Simulation summary

Calculations on Pb₂Ni₂Te₅ (lead nickel telluride) (#164) with r2SCAN+rVV10 yield a density of states N(E) averaged over approximately EF ± 0.2 eV of 0.546 states/eV per atom. Experiment gives CdS (F-43m) a band gap of 2.42 eV (sphalerite, 298 K). Calculations on zinc-blende CdS (F-43m) with PBEsol+D3(BJ) yield a calculated min. direct gap of 0.973 eV. With PBEsol, we obtain for ZrTi₂Nb₂N₅ (zirconium titanium niobium nitride) (#160) (shear strain of +1.5% between the [0001] and [11̄00] directions) a density of states N(E) averaged over approximately EF ± 0.2 eV of 0.389 states/eV per atom. As measured, SrO (Fm-3m) has a volume of 17.19 Å³/atom (298 K, diffraction). With PBE+D3, we obtain for rock-salt SrO (Fm-3m) a cell volume per atom of 17 Å3/atom. With PBE, we obtain for ordered RbCl₀.₈I₀.₂ (#123) (pressurized to 0.5 GPa) a lowest optical phonon frequency at Γ (imaginary shown as negative) of -35.90 cm⁻¹. With PBE, we obtain for BaPbHf₂O₆ (barium lead hafnium oxide) (#6) an electron effective mass of 0.82 m_e. Calculations on ordered Sc₂RuIn₀.₅Al₀.₅ (#47) with LAK yield a density of states N(E) averaged over approximately EF ± 0.2 eV of 0.321 states/eV per atom. With HSE06@PBE, we obtain for BiSbSeTe2 (Pm) a calculated min. direct gap of 0.166 eV. Calculations on MnS (manganese sulfide) (#166) (biaxially strained by +2.4% in the (0001) plane) with LDA yield a net spin moment of 0.0 Bohr magnetons per atom. Calculations on LuF₃ (lutetium fluoride) (#165) (uniaxially strained by +1.2% along [0001]) with MACE-MPA-0 (machine-learned potential) yield a cell volume per atom of 11 Å3/atom. With PET-OMAD-S (machine-learned potential), we obtain for ordered In₀.₅Al₀.₅P₀.₂₅As₀.₇₅ (#8) (uniaxially strained by -0.8% along [010]) a cell volume per atom of 25 Å3/atom. Calculations on ordered Hf₀.₂₅Zr₀.₅Ti₀.₂₅O₂ (#6) with PBEsol yield a cell volume per atom of 20 Å3/atom. With r2SCAN+D3(BJ), we obtain for SnZnO2 (Pm) (at 16 GPa) a lattice parameter along the a axis of 4.510 angstrom, a cell parameter along the b axis of 3.092 angstrom, a lattice parameter c of 10.65 angstrom, a volumetric mass density of 7.287 g/cm^3 and a mean nearest-neighbour distance of 2.020 angstrom. Calculations on Ca2MnIn8 (P4/mmm) with PBE yield a net spin moment of 0.0 Bohr magnetons per atom. With PET-OMat-S (machine-learned potential), we obtain for BaAg2In (R-3m) a lowest optical phonon frequency at Γ (imaginary shown as negative) of 18.00 cm⁻¹. Calculations on ordered InSe₀.₅S₀.₅ (#187) with LDA yield a calculated energy band gap of 0.4 eV. Calculations on intermetallic Zr₃Cu (#221) (uniaxially strained by -1.5% along [111]) with PBEsol yield a density of states N(E) averaged over approximately EF ± 0.2 eV of 1.195 states/eV per atom, a mean carrier speed at the Fermi energy of 3.029 10⁵ m/s, a strain energy per atom of 1.126 meV per atom and a uniaxial stress (tension positive) of -1.290 GPa. Calculations on CSi₃ (#63) with PET-OMat-S (machine-learned potential) yield a cell volume per atom of 15 Å3/atom. Calculations on Ta₂Nb₂CN₃ (#139) (pressurized to 10 GPa) with MACE-MPA-0 (machine-learned potential) yield a cell volume per atom of 11 Å3/atom. With PBEsol, we obtain for PbSnCdSe₃ (lead tin cadmium selenide) (#107) (pressurized to 8 GPa) a density of states N(E) averaged over approximately EF ± 0.2 eV of 0.115 states/eV per atom. With LDA, we obtain for ScF₃ (scandium fluoride) (#225) a lowest optical phonon frequency at Γ (imaginary shown as negative) of -194.2 cm⁻¹. With rSCAN, we obtain for intermetallic Sn₄CuAu₃ (#164) (biaxially strained by +2% in the (0001) plane) a calculated energy band gap of 0.0 eV. With PET-OMat-S (machine-learned potential), we obtain for Mg2SnSiN4 (I-4) (+0.75% biaxial strain in the (100) plane) a cell volume per atom of 13 Å3/atom. With GW (G₀W₀@PBE), we obtain for ordered Ba₀.₅Ca₀.₅F₂ (#123) a calculated min. direct gap of 9.514 eV.